Relaxed structures from a DFT study of Ba on Zr's site in ZrSiO4 (I41/amd)

They can include metastable forms and reference structures, such as a clean host or a free molecule. Learned potentials proposed many of the starting structures, and made any amorphous part.

A periodic cell (BaO64Si16Zr15, charge -1, net moment 1 μB), relaxed in HSE06 with forces of up to 0.13 eV/Å left:
96
Lattice="6.6226 -6.6226 5.988 6.6226 6.6226 5.988 -6.6226 -6.6226 5.988" pbc="T T T"
O -1.244 -1.657 2.71
O 1.237 -1.657 2.709
Si -0.003 -1.657 3.744
Zr 3.314 1.653 3.743
O 3.301 -2.873 4.143
O 3.301 -0.439 4.143
O -0.008 -2.871 4.823
O -0.009 -0.443 4.823
Si 3.22 -1.656 5.202
Zr -0.003 -4.961 5.263
O -4.523 -4.965 5.646
O 4.518 -4.967 5.643
O 4.517 1.655 5.644
O -2.101 -4.947 5.673
O 2.095 -4.95 5.67
O 2.095 1.637 5.67
O 2.007 -1.656 6.273
O 4.316 -1.656 6.376
Si -3.323 -4.952 6.739
Si 3.319 -4.956 6.736
Zr 0.01 -1.656 6.735
Ba 6.644 -1.659 6.718
Si 3.318 1.643 6.736
Zr 6.626 4.967 6.728
O 6.616 -4.016 7.098
O -0.003 -3.742 7.147
O 6.614 0.704 7.098
O 6.62 -6.347 7.243
O -0.002 -6.168 7.175
O 6.62 3.034 7.243
O -3.325 -6.176 7.804
O 3.32 -6.178 7.8
O -3.329 -3.745 7.829
O 3.323 -3.749 7.824
O 3.323 0.437 7.824
O 3.32 2.866 7.8
Zr -3.32 -8.279 8.21
Zr 3.316 -8.279 8.195
Si -0.002 -4.947 8.238
Si 6.618 -5.098 8.259
Zr 3.312 -1.657 8.272
Si 6.618 1.785 8.259
O -1.236 -8.279 8.574
O 1.233 -8.279 8.569
O -1.209 -1.657 8.654
O 1.219 -1.657 8.651
O 5.315 -1.656 8.89
O 7.95 -1.656 8.906
O 5.405 -5.003 9.338
O 7.834 -5.003 9.337
O -1.239 -4.9 9.279
O 1.236 -4.897 9.279
O 5.404 1.691 9.339
O 7.834 1.69 9.337
Si 0 -8.279 9.632
Zr 3.305 -4.957 9.726
Si 0.008 -1.657 9.73
Zr 3.303 1.646 9.727
Zr 9.936 1.656 9.732
Si 6.626 -1.656 9.819
O 3.316 -9.499 10.121
O 3.316 -7.058 10.121
O 3.26 -2.882 10.172
O 9.998 -2.883 10.18
O 3.26 -0.43 10.172
O 9.999 -0.43 10.18
O 0.006 -9.61 10.529
O 0.006 -6.948 10.53
O 0.003 -2.875 10.795
O 0.003 -0.438 10.795
O 6.621 -2.888 10.878
O 6.621 -0.425 10.878
Zr -0.004 -11.587 11.207
Si 3.419 -8.278 11.158
Zr -0.005 -4.972 11.205
Si 3.297 -1.656 11.229
Si 9.953 -1.656 11.235
Zr 6.618 -4.976 11.25
O 2.099 -4.971 11.634
O 4.521 -4.987 11.661
O 4.599 -8.279 12.258
O 2.098 -1.656 12.317
O 4.519 -1.656 12.283
O 8.725 -1.656 12.279
O 11.151 -1.657 12.321
O 2.344 -8.278 12.369
Si 3.299 -4.983 12.727
Zr 6.621 -1.656 12.728
O 6.619 -6.193 13.135
O 6.621 -3.767 13.162
O 3.293 -6.189 13.817
O 3.298 -3.759 13.793
Si 6.62 -4.988 14.225
Zr 3.329 -8.278 14.305
O 5.384 -5.034 15.268
O 7.857 -5.038 15.267

A periodic cell (BaO64Si16Zr15, charge -1, net moment 1 μB), relaxed in DD-RSH-CAM:
96
Lattice="6.6226 -6.6226 5.988 6.6226 6.6226 5.988 -6.6226 -6.6226 5.988" pbc="T T T"
O -1.207 -1.694 2.663
O 1.215 -1.695 2.663
Si 0.004 -1.669 3.735
Zr 3.296 1.649 3.736
O 3.288 -2.875 4.133
O 3.279 -0.46 4.131
O 0.005 -2.902 4.768
O 0.005 -0.434 4.766
Si 3.185 -1.668 5.21
Zr 0.004 -4.967 5.302
O -4.517 -4.967 5.648
O 4.526 -4.967 5.648
O 4.538 1.633 5.628
O -2.106 -4.964 5.685
O 2.114 -4.964 5.685
O 2.12 1.636 5.663
O 1.934 -1.666 6.211
O 4.253 -1.666 6.375
Si -3.323 -4.965 6.741
Si 3.331 -4.965 6.74
Zr 0.004 -1.647 6.736
Ba 6.627 -1.603 6.744
Si 3.341 1.638 6.725
Zr 6.627 4.995 6.728
O 6.627 -3.988 7.097
O 0.004 -3.753 7.13
O 6.626 0.82 7.1
O 6.627 -6.316 7.232
O 0.004 -6.168 7.176
O 6.627 2.923 7.236
O -3.332 -6.182 7.804
O 3.34 -6.182 7.804
O -3.318 -3.773 7.832
O 3.326 -3.773 7.832
O 3.333 0.448 7.822
O 3.344 2.852 7.792
Zr -3.317 -8.291 8.207
Zr 3.325 -8.291 8.208
Si 0.004 -4.944 8.206
Si 6.627 -5.07 8.251
Zr 3.322 -1.664 8.256
Si 6.627 1.817 8.386
O -1.219 -8.283 8.57
O 1.227 -8.283 8.57
O -1.209 -1.649 8.663
O 1.217 -1.649 8.663
O 5.307 -1.634 8.928
O 7.947 -1.634 8.928
O 5.42 -4.991 9.327
O 7.833 -4.991 9.328
O -1.217 -4.894 9.257
O 1.225 -4.894 9.257
O 5.404 1.663 9.374
O 7.849 1.662 9.374
Si 0.004 -8.279 9.631
Zr 3.335 -4.973 9.725
Si 0.004 -1.638 9.725
Zr 3.286 1.643 9.739
Zr 9.968 1.643 9.738
Si 6.627 -1.656 9.829
O 3.343 -9.498 10.122
O 3.351 -7.083 10.12
O 3.258 -2.89 10.176
O 9.996 -2.89 10.176
O 3.247 -0.434 10.18
O 10.007 -0.435 10.18
O 0.004 -6.941 10.517
O 0.004 -9.581 10.554
O 0.004 -2.858 10.793
O 0.004 -0.439 10.809
O 6.627 -2.887 10.882
O 6.627 -0.437 10.898
Zr 0.004 -4.949 11.059
Zr 0.004 -11.562 11.21
Si 3.446 -8.29 11.198
Zr 6.627 -4.984 11.243
Si 3.295 -1.664 11.222
Si 9.958 -1.664 11.222
O 2.092 -4.99 11.617
O 4.511 -4.987 11.652
O 4.698 -8.289 12.197
O 2.094 -1.67 12.307
O 4.506 -1.663 12.284
O 8.748 -1.663 12.285
O 11.159 -1.67 12.308
O 2.378 -8.289 12.363
Si 3.29 -4.985 12.713
Zr 6.626 -1.67 12.718
O 6.627 -6.176 13.126
O 6.627 -3.772 13.158
O 3.298 -6.175 13.81
O 3.287 -3.771 13.78
Zr 3.309 -8.286 14.244
Si 6.627 -4.983 14.215
O 5.406 -5.02 15.267
O 7.848 -5.02 15.267

A periodic cell (BaO64Si16Zr15, charge -2), relaxed in DD-RSH-CAM with forces of up to 0.11 eV/Å left:
96
Lattice="6.6226 -6.6226 5.988 6.6226 6.6226 5.988 -6.6226 -6.6226 5.988" pbc="T T T"
O -1.23 -1.655 2.699
O 1.229 -1.654 2.699
Si 0 -1.656 3.742
Zr 3.315 1.659 3.742
O 3.279 -2.866 4.141
O 3.281 -0.448 4.141
O 0.001 -2.886 4.785
O 0 -0.427 4.786
Si 3.175 -1.657 5.214
Zr 0 -4.953 5.255
O -4.511 -4.967 5.646
O 4.512 -4.965 5.646
O 4.513 1.652 5.645
O -2.103 -4.957 5.672
O 2.105 -4.958 5.671
O 2.104 1.644 5.671
O 1.926 -1.656 6.218
O 4.239 -1.659 6.381
Si -3.318 -4.961 6.736
Si 3.319 -4.961 6.736
Zr -0.001 -1.656 6.746
Ba 6.625 -1.653 6.738
Si 3.319 1.647 6.735
Zr 6.623 4.966 6.726
O 6.626 -4.039 7.091
O 0.001 -3.761 7.144
O 6.624 0.729 7.091
O 0.001 -6.166 7.178
O 6.621 -6.352 7.252
O 6.623 3.042 7.256
O -3.321 -6.176 7.801
O 3.322 -6.175 7.801
O -3.313 -3.768 7.827
O 3.313 -3.768 7.827
O 3.314 0.454 7.825
O 3.322 2.862 7.8
Zr -3.326 -8.28 8.212
Zr 3.327 -8.28 8.214
Si 0 -4.952 8.235
Si 6.623 -5.103 8.257
Zr 3.319 -1.656 8.258
Si 6.623 1.791 8.258
O -1.224 -8.279 8.571
O 1.225 -8.28 8.571
O -1.215 -1.657 8.665
O 1.214 -1.657 8.665
O 5.293 -1.657 8.939
O 7.953 -1.657 8.94
O 5.414 -4.999 9.329
O 7.832 -5.001 9.33
O -1.227 -4.908 9.279
O 1.228 -4.908 9.279
O 5.413 1.686 9.33
O 7.833 1.686 9.33
Si 0 -8.28 9.635
Zr 3.308 -4.964 9.732
Si 0 -1.657 9.729
Zr 3.309 1.65 9.729
Zr 9.938 1.65 9.728
Si 6.623 -1.656 9.826
O 3.344 -9.489 10.129
O 3.342 -7.07 10.129
O 3.252 -2.885 10.181
O 9.994 -2.884 10.181
O 3.252 -0.429 10.181
O 9.994 -0.429 10.181
O 0 -9.609 10.521
O 0 -6.949 10.52
O 0 -2.871 10.794
O 0 -0.442 10.794
O 6.623 -2.882 10.888
O 6.623 -0.431 10.889
Zr 0.001 -11.584 11.203
Si 3.447 -8.28 11.202
Zr 0.001 -4.975 11.204
Zr 6.623 -4.983 11.247
Si 3.296 -1.657 11.225
Si 9.949 -1.657 11.225
O 2.111 -4.97 11.634
O 4.52 -4.979 11.66
O 4.697 -8.279 12.205
O 2.103 -1.656 12.314
O 4.51 -1.657 12.282
O 8.736 -1.656 12.282
O 11.142 -1.656 12.315
O 2.384 -8.282 12.368
Si 3.305 -4.975 12.724
Zr 6.623 -1.657 12.721
O 6.623 -6.176 13.133
O 6.623 -3.769 13.166
O 3.309 -6.17 13.813
O 3.301 -3.76 13.788
Zr 3.303 -8.279 14.244
Si 6.623 -4.983 14.223
O 5.395 -5.027 15.267
O 7.851 -5.027 15.267

A periodic cell (BaO64Si16Zr15, charge -1, net moment 1 μB), relaxed in DD-RSH-CAM with forces of up to 0.13 eV/Å left:
96
Lattice="6.6226 -6.6226 5.988 6.6226 6.6226 5.988 -6.6226 -6.6226 5.988" pbc="T T T"
O -1.244 -1.657 2.711
O 1.224 -1.657 2.715
Si -0.012 -1.656 3.746
Zr 3.308 1.635 3.745
O 3.29 -2.862 4.146
O 3.29 -0.451 4.146
O -0.038 -2.866 4.819
O -0.038 -0.446 4.819
Si 3.21 -1.656 5.222
Zr -0.011 -4.958 5.262
O 4.508 -4.958 5.638
O -4.516 -4.95 5.648
O 4.508 1.645 5.638
O -2.113 -4.939 5.678
O 2.098 -4.944 5.666
O 2.098 1.63 5.666
O 1.962 -1.656 6.241
O 4.296 -1.656 6.374
Si 3.315 -4.951 6.729
Si -3.327 -4.943 6.745
Zr 0.031 -1.656 6.743
Ba 6.681 -1.658 6.72
Si 3.315 1.639 6.729
Zr 6.636 4.967 6.733
O 6.614 -4.033 7.095
O -0.013 -3.746 7.15
O 6.614 0.721 7.095
O -0.005 -6.158 7.173
O 6.615 -6.351 7.257
O 6.615 3.038 7.257
O -3.329 -6.164 7.807
O 3.316 -6.168 7.785
O 3.314 -3.758 7.822
O -3.332 -3.744 7.84
O 3.314 0.445 7.822
O 3.316 2.856 7.786
Zr -3.326 -8.279 8.219
Zr 3.314 -8.279 8.168
Si -0.006 -4.947 8.236
Zr 3.34 -1.657 8.248
Si 6.613 -5.101 8.26
Si 6.613 1.789 8.259
O -1.229 -8.279 8.575
O 1.221 -8.279 8.558
O 1.218 -1.656 8.649
O -1.202 -1.656 8.664
O 5.322 -1.656 8.904
O 7.964 -1.656 8.94
O 5.405 -4.996 9.336
O 7.821 -5.005 9.338
O -1.232 -4.909 9.282
O 1.224 -4.898 9.277
O 5.405 1.684 9.336
O 7.82 1.692 9.338
Si 0.002 -8.279 9.627
Zr 3.301 -4.936 9.72
Si 0.019 -1.656 9.732
Zr 3.301 1.624 9.721
Zr 9.93 1.675 9.734
Si 6.625 -1.656 9.826
O 3.321 -9.504 10.083
O 3.322 -7.054 10.082
O 3.26 -2.877 10.178
O 10.01 -2.877 10.204
O 3.26 -0.435 10.177
O 10.01 -0.436 10.204
O 0.025 -9.6 10.527
O 0.025 -6.957 10.527
O 0.009 -2.869 10.795
O 0.008 -0.443 10.795
O 6.619 -2.879 10.887
O 6.619 -0.433 10.886
Si 3.475 -8.279 11.069
Zr -0.005 -11.583 11.203
Zr -0.005 -4.974 11.202
Zr 6.612 -4.977 11.25
Si 3.297 -1.656 11.229
Si 9.959 -1.656 11.256
O 2.106 -4.986 11.636
O 4.509 -4.997 11.666
O 4.578 -8.279 12.223
O 2.107 -1.656 12.322
O 4.507 -1.656 12.288
O 8.732 -1.656 12.284
O 11.153 -1.656 12.329
O 2.478 -8.279 12.357
Si 3.296 -4.992 12.733
Zr 6.609 -1.656 12.727
O 6.61 -6.189 13.138
O 6.618 -3.777 13.161
O 3.291 -6.191 13.829
O 3.294 -3.771 13.795
Si 6.617 -4.989 14.223
Zr 3.331 -8.279 14.391
O 5.391 -5.026 15.27
O 7.846 -5.037 15.265

A periodic cell (BaO64Si16Zr15, net moment 2 μB), relaxed in HSE06 with forces of up to 0.14 eV/Å left:
96
Lattice="6.6226 -6.6226 5.988 6.6226 6.6226 5.988 -6.6226 -6.6226 5.988" pbc="T T T"
O -1.212 -1.683 2.677
O 1.229 -1.682 2.673
Si 0.01 -1.667 3.741
Zr 3.304 1.674 3.735
O 3.314 -2.89 4.106
O 3.308 -0.438 4.105
O 0.025 -2.885 4.809
O 0.026 -0.445 4.805
Si 3.189 -1.665 5.12
Zr 0.008 -4.972 5.293
O -4.527 -4.956 5.645
O 4.543 1.627 5.638
O 4.533 -4.953 5.651
O -2.099 -4.95 5.676
O 2.109 -4.945 5.685
O 2.113 1.621 5.669
O 2.023 -1.667 6.23
O 4.211 -1.664 6.382
Si -3.323 -4.956 6.736
Si 3.332 -4.951 6.747
Zr -0.027 -1.65 6.732
Ba 6.571 -1.61 6.74
Si 3.338 1.629 6.736
Zr 6.615 4.993 6.739
O 6.626 -3.959 7.101
O 0.008 -3.737 7.137
O 6.631 0.757 7.088
O 6.63 -6.292 7.212
O 0.003 -6.172 7.175
O 6.634 2.944 7.241
O -3.329 -6.18 7.797
O 3.34 -6.179 7.809
O -3.323 -3.753 7.826
O 3.333 -3.745 7.841
O 3.338 0.424 7.833
O 3.344 2.854 7.802
Zr -3.307 -8.287 8.177
Zr 3.319 -8.287 8.209
Si 0.004 -4.941 8.214
Si 6.629 -5.058 8.26
Zr 3.289 -1.662 8.368
Si 6.631 1.778 8.351
O -1.227 -8.282 8.566
O 1.236 -8.284 8.582
O -1.22 -1.652 8.649
O 1.204 -1.652 8.654
O 5.286 -1.64 8.923
O 7.92 -1.634 8.887
O 5.418 -4.99 9.337
O 7.843 -4.984 9.334
O -1.228 -4.886 9.263
O 1.234 -4.896 9.265
O 5.406 1.658 9.366
O 7.856 1.653 9.366
Si 0 -8.276 9.631
Zr 3.329 -4.982 9.729
Si -0.014 -1.642 9.73
Zr 9.964 1.625 9.73
Zr 3.293 1.66 9.736
Si 6.619 -1.656 9.828
O 3.327 -9.499 10.127
O 3.333 -7.073 10.124
O 3.239 -2.889 10.196
O 9.983 -2.888 10.174
O 3.229 -0.43 10.198
O 9.994 -0.431 10.177
O -0.016 -6.942 10.536
O -0.022 -9.576 10.571
O -0.004 -2.861 10.806
O -0.005 -0.435 10.811
O 6.629 -2.893 10.877
O 6.627 -0.43 10.892
Zr 0.005 -4.944 11.091
Zr 0.004 -11.573 11.202
Si 3.401 -8.285 11.2
Si 3.286 -1.66 11.247
Si 9.954 -1.661 11.229
Zr 6.631 -4.976 11.252
O 2.089 -4.991 11.618
O 4.522 -4.997 11.651
O 4.635 -8.286 12.247
O 2.079 -1.664 12.323
O 4.517 -1.659 12.286
O 8.737 -1.659 12.291
O 11.161 -1.666 12.315
O 2.302 -8.281 12.359
Si 3.294 -4.987 12.713
Zr 6.634 -1.668 12.723
O 6.633 -6.196 13.133
O 6.626 -3.768 13.156
O 3.296 -6.189 13.809
O 3.288 -3.765 13.776
Zr 3.297 -8.283 14.249
Si 6.628 -4.987 14.216
O 5.399 -5.028 15.269
O 7.852 -5.017 15.274

A periodic cell (BaO64Si16Zr15, net moment 2 μB), relaxed in DD-RSH-CAM:
96
Lattice="6.6226 -6.6226 5.988 6.6226 6.6226 5.988 -6.6226 -6.6226 5.988" pbc="T T T"
O -1.207 -1.69 2.681
O 1.223 -1.69 2.678
Si 0.009 -1.666 3.742
Zr 3.298 1.678 3.729
O 3.302 -2.887 4.087
O 3.294 -0.446 4.086
O 0.035 -2.88 4.806
O 0.035 -0.45 4.803
Si 3.153 -1.667 5.08
Zr 0.01 -4.971 5.308
O -4.519 -4.954 5.643
O 4.538 1.619 5.632
O -2.107 -4.948 5.681
O 2.118 -4.944 5.694
O 4.524 -4.95 5.651
O 2.124 1.619 5.67
O 2.036 -1.667 6.221
O 4.143 -1.666 6.367
Si -3.325 -4.954 6.736
Zr -0.034 -1.647 6.737
Ba 6.576 -1.607 6.737
Si 3.344 1.622 6.735
Zr 6.613 5.003 6.736
Si 3.334 -4.946 6.751
O 6.622 -3.978 7.1
O 0.011 -3.742 7.137
O 6.631 0.829 7.1
O 6.629 -6.312 7.234
O 0.005 -6.161 7.173
O 6.631 2.935 7.258
O -3.332 -6.173 7.791
O 3.343 -6.169 7.811
O -3.325 -3.76 7.828
O 3.341 -3.75 7.85
O 3.348 0.427 7.838
O 3.347 2.842 7.801
Zr -3.309 -8.289 8.162
Zr 3.322 -8.29 8.214
Si 0.005 -4.94 8.208
Si 6.629 -5.065 8.253
Zr 3.293 -1.662 8.401
Si 6.632 1.812 8.392
O -1.219 -8.283 8.56
O 1.229 -8.285 8.578
O -1.215 -1.65 8.65
O 1.202 -1.651 8.663
O 5.293 -1.635 8.933
O 7.919 -1.628 8.898
O 5.427 -4.998 9.336
O 7.835 -4.988 9.331
O -1.218 -4.886 9.256
O 1.226 -4.897 9.259
O 5.412 1.669 9.386
O 7.853 1.661 9.384
Si -0.002 -8.281 9.626
Zr 3.337 -4.993 9.73
Si -0.017 -1.64 9.73
Zr 9.971 1.617 9.729
Zr 3.288 1.668 9.743
Si 6.624 -1.654 9.832
O 3.333 -9.493 10.129
O 3.343 -7.083 10.124
O 3.241 -2.881 10.199
O 9.983 -2.883 10.174
O 3.229 -0.439 10.202
O 9.996 -0.438 10.179
O -0.022 -6.95 10.525
O -0.029 -9.574 10.562
O -0.006 -2.858 10.798
O -0.007 -0.442 10.811
O 6.629 -2.884 10.882
O 6.627 -0.439 10.901
Zr 0.005 -4.951 11.056
Zr 0.004 -11.566 11.21
Si 3.411 -8.286 11.206
Zr 6.633 -4.978 11.249
Si 9.954 -1.663 11.228
Si 3.284 -1.661 11.251
O 2.094 -4.997 11.609
O 4.513 -4.999 11.648
O 4.658 -8.286 12.226
O 2.085 -1.667 12.322
O 4.505 -1.66 12.286
O 8.747 -1.661 12.293
O 11.153 -1.669 12.315
O 2.325 -8.279 12.36
Si 3.289 -4.991 12.708
Zr 6.637 -1.671 12.726
O 6.636 -6.188 13.133
O 6.628 -3.78 13.154
O 3.293 -6.181 13.808
O 3.286 -3.774 13.766
Zr 3.29 -8.283 14.239
Si 6.629 -4.987 14.218
O 5.406 -5.029 15.267
O 7.849 -5.016 15.273
